| Formula | Symmetry | Case | Functional | Remark | Result | expt. |
|---|---|---|---|---|---|---|
| B1 Br3 O7 Pb7 | C2/c, monoclinic | - | DFT (r2SCAN) | - | energy required to separate the solid into free neutral atoms 4.23 eV per atom | - |
| szomolnokite (FeSO4·H2O) | - | - | optB88-vdW | - | spin contribution to the Fe magnetic moment 3.33 Bohr magnetons | - |
| scheelite-type strontium tungstate | - | r2SCAN-optimized structure | B3LYP | - | calculated minimum direct band gap 6.37 eV | - |
| uvarovite (Ca3Cr2Si3O12) | - | - | vdW-DF3-opt2 | - | aggregate shear modulus 89.2 GPa; tensile modulus (isotropic) 225 GPa; isotropic Poisson's ratio 0.259; elastic stiffness constant C11 295 GPa; elastic stiffness constant C12 85.2 GPa; elastic stiffness constant C13 85.2 GPa | shear modulus = 92 GPa (uvarovite garnet), C11 = 304 GPa (uvarovite, garnet, single crystal, 298 K), C12 = 91 GPa (uvarovite, garnet, single crystal, 298 K) |
| Ga3 Ge2 Nd3 O10 S3 | P-62c, hexagonal | - | DFT (r2SCAN) | 4f levels left out | calculated band gap 3.72 eV | - |
| antifluorite Mg2Ge | Fm-3m | on the r2SCAN structure | HISS | - | calculated band gap 0.68 eV | band gap = 0.53 eV (300 K, indirect) |
| inverse spinel NiFe2O4 | Imma | - | DFT-PBE | - | E_form -1.15 eV per atom | NiFe2O4 (trevorite, Fd-3m): formation enthalpy = -1070.5 kJ/mol (298 K) |
| Ba1 O5 Y2 Zn1 | Pnma, orthorhombic | - | revPBE+D3 | - | ε_inf 4.52 | - |
| MAX-phase V2GeC | - | - | HSEsol | without LO-TO splitting | highest-frequency Γ mode without LO–TO splitting 691 1/cm | - |
| rutile cobalt fluoride | - | - | r2SCAN+rVV10 | - | spin contribution to the Co magnetic moment 2.58 Bohr magnetons | ordered moment = 2.57 μB (rutile, powder, for Co, neutron diffraction) |
| jalpaite Ag3CuS2 | - | - | HSE06+D3 | - | E_form -0.13 eV per atom | - |
| rock salt tantalum carbide | Fm-3m, cubic | - | optB86b-vdW | - | B0 336 GPa | bulk modulus = 330 GPa |
| rubidium | Im-3m, cubic | - | r2SCAN+rVV10 | - | energy required to separate the solid into free neutral atoms 0.83 eV per atom | cohesive energy = 82 kJ/mol, or 0.85 eV per atom (sublimation energy) |
| InNbO4 | P2/c | - | vdW-DF-cx | - | E_form -2.35 eV per atom | - |
| Heusler Mn2VGa | Fm-3m, cubic | - | MS2 | - | cell volume per atom 12.1 Å^3/atom | volume = 14.15 Å³/atom (diffraction) |
| Bi4Ge3O12 | I-43d | - | DFT-PBE | - | static dielectric constant κ 16.5 | static permittivity = 16 (cubic, single crystal, clamped) |